First-principles data

Crystal; Symmetry; Method; Result; measured
(0 0 1) orthorhombic AsPd3S5 surface; P2_12_12_1, no. 19; r²SCAN; "E_ads(S) from r2SCAN 0.53 eV; ΔE_SH* (r2SCAN) -0.42 eV; ΔE(S*) − ΔE(SH*) computed with r2SCAN 0.95 eV"; -
rhombohedral ClPSi; R3m, no. 160; r2SCAN+rVV10; magnetization M 0.00 Bohr magnetons per atom; -
triclinic CuF20In4Sb; P-1, no. 2; HSE06+D3; "theoretical Eg (direct) 3.23 eV; theoretical Eg^SOC 3.23 eV; volumetric mass density 4.45 g/cm^3; energy relative to competing phases 13 meV atom⁻¹"; -
α-titanium carbosilicide; -; r²SCAN; volume per atom 12.0 Å3/atom; volume = 11.96 Å³/atom (diffraction)
SnSi2N4; Fd-3m; r²SCAN; volume per atom 9.8 Å3/atom; -
rhombohedral C2VZr; R-3m, no. 166; r²SCAN; volume per atom 10.9 Å3/atom; -
hexagonal KNbTe2; P6_3/mmc, no. 194; r2SCAN+rVV10; "volumetric mass density 5.77 g/cm^3; energy relative to competing phases 28 meV atom⁻¹; cohesive energy per atom 3.97 eV/atom"; -
(3 3 1) orthorhombic Au7In3Pd8 surface; Cmmm, no. 65; r2SCAN+rVV10; E_vac − EF 4.95 eV; -